First-principles data

SrSbBiO<sub>6</sub> (No. 149) | DFT-PBEsol | elastic stiffness c13 49.78 GPa | elastic stiffness c33 90.12 GPa | elastic stiffness c44 38.18 GPa | polycrystalline Poisson's ratio ν (Hill average) 0.296 | longitudinal sound velocity v<sub>l</sub> (polycrystalline) 4.804 km/s | polycrystalline transverse sound velocity 2.585 km/s
rocksalt ScN (No. 225), +3% biaxial (110) strain at constant perpendicular cell length | optB88-vdW (remark: without LO-TO splitting) | highest Γ-point phonon frequency 240 cm-1 [lab value: ScN (Fm-3m): highest zone-centre phonon = 340.7 cm⁻¹ (film, spectroscopic ellipsometry)]
CdHg<sub>3</sub>SeS<sub>2</sub>Te (No. 8) | DFT-r2SCAN | atomic volume 29.0 Å3/atom
NbNi<sub>4</sub>Ga (No. 12), +2% biaxial (010) strain at constant perpendicular cell length | DFT-PBEsol (remark: without LO-TO splitting) | highest Γ-point phonon frequency 282 cm-1
Ta<sub>2</sub>NbPtS<sub>8</sub> (No. 25) | r2SCAN+D3(BJ) (remark: without LO-TO splitting) | highest Γ-point phonon frequency 397 cm-1
LuSc3S4F4 (I4mm), +1.5% biaxial strain in the (110) plane | r2SCAN+SOC | calculated direct gap E<sub>g</sub>,dir 1.085 eV
Al<sub>3</sub>GaPAsSb<sub>2</sub> (No. 38) | PET-OMAD-S (machine-learned potential) | atomic volume 25.1 Å3/atom
AlB<sub>6</sub>N<sub>4</sub>P<sub>3</sub> (No. 160) | vdW-DF-cx | average DOS within approximately ±0.4 eV of the Fermi level 0.037 states/eV per atom
K<sub>2</sub>NaRhH<sub>6</sub> (No. 164) | rev-vdW-DF2 | electron band mass 0.77 mₑ
K<sub>2</sub>SO<sub>3</sub> (No. 164) | SevenNet-0 (machine-learned potential) | enthalpy of formation -1.76 eV/atom [lab value: formation enthalpy = -273.2 kcal/mol]
PdCu7 (Fm-3m) | HISS | lowest optical-branch frequency at the BZ center (negative for an imaginary mode) 100.1 cm-1
Lu<sub>2</sub>TeS (No. 166) | DFT-r2SCAN | room-temperature resistivity 64.6 micro-ohm cm
Na<sub>3</sub>HF<sub>2</sub> (No. 71) | DFT-HSE06 | calculated energy gap 5.87 eV
KSiH<sub>3</sub> (No. 11) | PET-OMAD-S (machine-learned potential) | atomic volume 15.0 Å3/atom [lab value: KSiH3 (Pnma): volume = 16.26 Å³/atom (diffraction)]
Zn2Ge2PAs3 (C2) | MACE-MPA-0+D3(BJ) (machine-learned potential) | atomic volume 21.8 Å3/atom
BiN<sub>2</sub>F<sub>5</sub> (No. 71), [010]–[100] shear strain: +1.2% | HSE06+D3(BJ) | lowest optical-branch frequency at the BZ center (negative for an imaginary mode) 37.67 cm-1
Pt5InAs (P4/mmm) | DFT-HSE06 | calculated energy gap 0.00 eV
Au<sub>2</sub>CrO<sub>2</sub> (No. 164) | r2SCAN+SOC (remark: doubtful) | average DOS within approximately ±0.2 eV of the Fermi level 0.366 states/eV per atom
InWN<sub>3</sub> (No. 11) | DFT-r2SCAN (remark: doubtful: the cell may not be fully relaxed) | electron band mass 0.86 mₑ
SiN (No. 58) | DFT-HSE06 | calculated energy gap 2.66 eV
Pt3SiGe4 (R3m) | vdW-DF-cx (remark: doubtful: it includes the strain energy of another functional's geometry) | enthalpy of formation -0.04 eV/atom
CuSiO3 (Pmma) | TASK (remark: not the ground state) | magnetization M 0.20 μB per atom
SnSi<sub>3</sub> (No. 156), -3% uniaxial deformation along [0001] | MS2 | atomic volume 22.9 Å3/atom
Cr3ReFe2Al2 (Fmmm) | DFT-HSE06 | calculated energy gap 0.00 eV